PBE+D3(BJ) gives MgO2Sn [P4mm, no. 99] (remark: doubtful) a c lattice constant of 4.572 Å.
Experimentally, unstrained NiCO3 (R-3c) has a volume of 8.98 Å³/atom (diffraction). PET-OMat-S (machine-learned potential) predicts that nickel(II) carbonate (NiCO3) [R-3c, no. 167] (+1% uniaxial strain along [11-20]) has an atomic volume of 9.4 Å³ per atom.